Formula & Space group & System & Method & Remark & Result & lab value \\
\hline
KF & Fm-3m & at p = 3 GPa & PBE0 & - & calculated smallest direct gap 9.584 eV & KF (rocksalt, Fm-3m) at ambient pressure: band gap 10.7 eV \\
β-Li₃Sb & - & - & PBE+SOC & - & mean electron effective mass 0.35 electron masses & - \\
AgGaSn & R3m & - & r2SCAN+SOC & - & density of states within about 0.2 eV of the Fermi level 0.368 states/eV per atom; mean Fermi velocity 10.69 10⁵ m/s & - \\
TaRuN & P4/nmm & - & TPSS & - & density of states within about 0.2 eV of the Fermi level 0.635 states/eV per atom & - \\
ZrPtGe & F-43m & (111)-plane biaxial strain: +2%, cell clamped out of plane & GW (G0W0 from PBE) & - & calculated band gap 1.32 eV & - \\
KCuTe & P4/nmm & - & DFT (LDA) & doubtful & hole mass (harmonic mean over directions) 0.305 m_e & - \\
α-CsCl & - & - & DFT-PBEsol & - & shear modulus (Hill average) 10.94 GPa; Young's modulus (Hill average) 27.45 GPa; elastic constant C11 37.66 GPa; elastic constant C12 9.15 GPa; elastic constant C44 9.15 GPa & shear modulus 10.03 GPa (CsCl type, 298 K, Hill average from single-crystal constants, ultrasonic pulse), Young's modulus 25 GPa (cubic, 293 K, polycrystal average from single-crystal data), C11 36.4 GPa (single crystal, 293 K, ultrasonic), C12 8.82 GPa (CsCl type, single crystal, 298 K), C44 8.07 GPa (cubic, single crystal, 298 K) \\
beta-Sn & I4₁/amd & at p = 6 GPa & DFT (r2SCAN) & - & density of states within about 0.2 eV of the Fermi level 0.401 states/eV per atom; mean Fermi velocity 14.03 10⁵ m/s; Drude plasma energy (mean over directions) 9.501 eV; Drude plasma energy (in the basal plane) 9.680 eV; Drude plasma energy (along c) 9.131 eV; resistivity times mean free path, ρλ (mean over directions) 8.310 10⁻¹⁶ Ω m² & - \\
antifluorite Na₂Te & - & at p = 4.5 GPa & DFT-PBEsol & - & volume 27.0 Å³ per atom & Na2Te (Fm-3m) at ambient pressure: volume 32.42 Å³/atom (diffraction) \\
RuTi & Pm-3m & with the lattice vectors of RuAl & DFT (r2SCAN) & - & density of states within about 0.2 eV of the Fermi level 0.229 states/eV per atom; mean Fermi velocity 8.195 10⁵ m/s; Drude plasma energy (mean over directions) 5.455 eV; resistivity times mean free path, ρλ (mean over directions) 13.43 10⁻¹⁶ Ω m² & - \\
rock-salt SrO & - & - & DFT-PBEsol & - & lattice constant a 5.123 Å; density 5.119 g/cm³; mean distance to the nearest neighbour 2.562 Å; mean distance from O to its 6 nearest neighbours 2.562 Å & a = 5.16 Å (rocksalt, 298 K), density 5.04 g/cm³ \\
ordered Si₀.₅Sn₀.₅ & Imm2 & - & DFT-PBEsol & - & density 4.301 g/cm³; mean distance to the nearest neighbour 2.477 Å; lattice constant a 4.237 Å; lattice constant b 7.328 Å; lattice constant c 7.300 Å; mean distance from the Sn site to its 4 nearest neighbours 2.660 Å & - \\
zinc-blende AlP & F-43m & +2.4% [001] uniaxial strain, lateral dimensions fixed & DFT (LDA) & - & hole mass (harmonic mean over directions) 0.340 m_e; energy relative to the unstrained cell 4.631 meV/atom; uniaxial stress, positive in tension 3.138 GPa & - \\
cubic perovskite CsHgF₃ & - & - & DFT-PBEsol & - & lowest optical phonon at the zone centre (negative if imaginary) 57.64 cm⁻¹ & - \\
GaBr3 & R-3c & - & DFT-PBEsol & - & density 5.038 g/cm³; mean distance to the nearest neighbour 2.555 Å; lattice constant a 6.396 Å; lattice constant c 17.27 Å; mean distance from the Br site to its 2 nearest neighbours 2.555 Å & GaBr3 (Pbca): density 3.74 g/cm³ \\
L12 Pt₃Sn & - & - & DFT-PBEsol & - & elastic constant C44 79.12 GPa; Poisson's ratio (Hill average) 0.364; longitudinal speed of sound in a polycrystal 4.219 km/s; transverse speed of sound in a polycrystal 1.952 km/s; elastic Debye temperature 259.4 K & - \\